DFT results

Crystal  Space group  System  Functional  Remark  Result  lab value
TlI-type AgCl  Cmcm  -  SevenNet-l3i5 (machine-learned potential)  -  relative energy (rocksalt phase = 0) 30.72 meV per atom  -
Pb6Se3TeS2  P2  -  PET-OMat-S (machine-learned potential)  -  heat of formation -0.5 eV atom⁻¹  -
C₂Ge₃  No. 8  +0.75% biaxial strain parallel to (001)  PBE  -  unit-cell parameter a 19.60 Å; b lattice parameter 3.105 Å; cell parameter along the c axis 4.840 Å; volumetric mass density 5.622 g/cc; average distance from each atom to its closest neighbor 1.957 Å; minimum distance from C to its nearest neighbors 1.498 Å  -
K₂O₆SbTa  No. 225  -  PBE  -  electron effective mass m* 0.35 mₑ  -
HfLi₂Ta  No. 25  -  PBE  -  volume per atom 19 Å³ per atom  -
AlAsBiIn  No. 25  -  PET-MAD-S 1.6 (machine-learned potential)  -  volume per atom 30 Å³ per atom  -
B₂MnMoW  No. 65  -0.75% biaxial strain parallel to (001)  PBEsol  -  total magnetic moment per atom 0.4 μ_B/atom  -
AsI₃ (arsenous iodide)  No. 148  under uniaxial strain of +1.6% in the [1-100] direction  rev-vdW-DF2  doubtful  harmonic mean of the directional hole effective masses 0.987 mₑ  -
Sb4O3S3  C2  -  PBE+D3(BJ)  -  heat of formation -0.7 eV atom⁻¹  -
rhombohedral dibismuth triselenide  -  +2% biaxial strain parallel to (0001)  optB88-vdW  -  volume per atom 31 Å³ per atom  unstrained Bi2Se3 (R-3m): volume 28.38 Å³/atom (diffraction)
CsCl-type rubidium chloride  -  -1.2% biaxial strain parallel to (110)  HSE06@PBE  -  calculated minimum direct band gap 6.566 eV  unstrained RbCl (NaCl type, Fm-3m): band gap 8.2 eV
rhombohedral elemental antimony  -  -  SevenNet-l3i5 (machine-learned potential)  -  bulk modulus B 38 GPa  bulk modulus 42 GPa (298 K)